DFT results

Ge5SSe3Te (#160), +0.5% biaxial strain in the (0001) plane | PET-OMAD-S (machine-learned potential) (remark: without LO-TO splitting) | top zone-centre optical mode 239 cm^-1
NbCoSi (#216), +3% uniaxial strain along [111] | r2SCAN (remark: without LO-TO splitting) | top zone-centre optical mode 335 cm^-1
Ti2GaSb3 (P-4m2) | r2SCAN (remark: without LO-TO splitting) | top zone-centre optical mode 251 cm^-1
Ba2CaZn3O3S3 (#146), -1.5% biaxial strain in the (0001) plane | r2SCAN (remark: without LO-TO splitting) | top zone-centre optical mode 549 cm^-1
HfNb2WO10 (P4mm) | PET-OMat-S (machine-learned potential) (remark: without LO-TO splitting) | top zone-centre optical mode 963 cm^-1
Cs2PbF6 (P-3m1), at 6 GPa | r2SCAN (remark: without LO-TO splitting) | top zone-centre optical mode 531 cm^-1
Pd5Ag3 (#65), +1.6% uniaxial strain along [010] | r2SCAN (remark: without LO-TO splitting) | top zone-centre optical mode 201 cm^-1
NaPt2Se3 (R-3m) | PBEsol (remark: without LO-TO splitting) | top zone-centre optical mode 230 cm^-1
tetragonal WO3 (#130), +1.5% uniaxial strain along [110] | PET-OMAD-S (machine-learned potential) (remark: without LO-TO splitting) | top zone-centre optical mode 1039 cm^-1
SrCoS2O8 (C2/m), on the lattice of BaCoS2O8 | PET-OMat-S (machine-learned potential) (remark: without LO-TO splitting) | top zone-centre optical mode 1133 cm^-1
La2Cu2In (#71) | PBEsol (remark: without LO-TO splitting) | top zone-centre optical mode 162 cm^-1
Ta4Au (#69), -3% biaxial strain in the (010) plane | EAM (force field) (remark: doubtful: it relaxed to a cell whose proportions differ from the given one's by over 8%; without LO-TO splitting) | top zone-centre optical mode 187 cm^-1
Cu3Au-type TiIr3, at 20 GPa | HSE06 (remark: without LO-TO splitting) | top zone-centre optical mode 242 cm^-1
Ba2MgTeO6 (#225) | PET-OMAD-S (machine-learned potential) (remark: without LO-TO splitting) | top zone-centre optical mode 704 cm^-1; vs expt.: highest zone-centre phonon = 724 cm⁻¹ (powder, Raman)
KLiMgTe2 (#156) | vdW-DF3-opt2 (remark: without LO-TO splitting) | top zone-centre optical mode 310 cm^-1
VTa2W3 (P4/mmm) | PET-MAD-S 1.6 (machine-learned potential) (remark: without LO-TO splitting) | top zone-centre optical mode 275 cm^-1